DFT results

Calculations on cubic In (space group No. 221) with r²SCAN yield a density of states within about 0.2 eV of the Fermi level of 0.522 states/eV per atom. With r²SCAN, we obtain for B1 HfC a density of states within about 0.2 eV of the Fermi level of 0.120 states/eV per atom, a shear modulus (Hill average) of 199.2 GPa, a Young's modulus (Hill average) of 473.5 GPa, an elastic constant C11 of 537.1 GPa, an elastic constant C12 of 111.6 GPa and an elastic constant C44 of 190.6 GPa. Experiment gives it a shear modulus of 193 GPa (300 K), a Young's modulus of 464 GPa, a C11 of 500 GPa, a C12 of 114 GPa (B1 NaCl, 298 K) and a C44 of 180 GPa (B1 NaCl, 298 K). With GGA-PBEsol, we obtain for rhombohedral cobalt nickel oxide (CoNiO3) (space group No. 148) (-3% isotropic strain within the (0001) plane) a density of states within about 0.2 eV of the Fermi level of 0.437 states/eV per atom, a spin polarisation near the Fermi level of 78.30 %, a largest spin moment on one atom of 0.730 μB and a mean in-plane stress, positive in tension of -12.93 GPa. Calculations on TiPt2Pd (space group P4mm) (on the lattice of TiCo2Pd) with GGA-PBE (remark: doubtful) yield a density of states within about 0.2 eV of the Fermi level of 0.971 states/eV per atom and a largest spin moment on one atom of 0.204 μB. With GGA-PBEsol, we obtain for VNF (space group Cmmm) (on the lattice of NbNF) a density of states within about 0.2 eV of the Fermi level of 0.553 states/eV per atom and a spin polarisation near the Fermi level of 99.97 %. Calculations on CuCoNi2 (space group P-6m2) with GGA-PBEsol yield a density of states within about 0.2 eV of the Fermi level of 1.159 states/eV per atom, a mean Fermi velocity of 2.844 10⁵ m/s, a spin polarisation near the Fermi level of -70.18 %, a largest spin moment on one atom of 1.687 μB, a Drude plasma energy (mean over directions) of 6.267 eV and a Drude plasma energy (in the basal plane) of 6.385 eV. Calculations on tetragonal barium zirconium tantalum oxide (Ba2ZrTaO6) (space group No. 123) with r²SCAN+rVV10 yield a density of states within about 0.2 eV of the Fermi level of 0.196 states/eV per atom. Calculations on Co6PtNi (space group P-6m2) (+1.6% uniaxial strain along [0001]) with r²SCAN yield a density of states within about 0.2 eV of the Fermi level of 0.562 states/eV per atom, a spin polarisation near the Fermi level of -53.60 % and a largest spin moment on one atom of 1.907 μB. With PBE+SOC, we obtain for a freestanding sheet of yttrium chloride (YCl) (+2.4% in-plane biaxial strain) a density of states within about 0.2 eV of the Fermi level of 1.784 states/eV per atom. With PBE+D3(BJ), we obtain for trigonal sodium vanadium fluoride (Na2VF6) (space group No. 164) (remark: doubtful: the average over energy may be far from the value at the Fermi level itself, and can even change the other way) a density of states within about 0.2 eV of the Fermi level of 0.654 states/eV per atom. With GGA-PBEsol, we obtain for rhombohedral Co3NiGeSi3 (space group No. 146) (+2% isotropic strain within the (0001) plane) a density of states within about 0.2 eV of the Fermi level of 0.394 states/eV per atom and a mean in-plane stress, positive in tension of 7.263 GPa. With GGA-PBE, we obtain for tetragonal barium niobium titanium oxide (Ba2NbTiO6) (space group No. 123) a density of states within about 0.2 eV of the Fermi level of 0.221 states/eV per atom.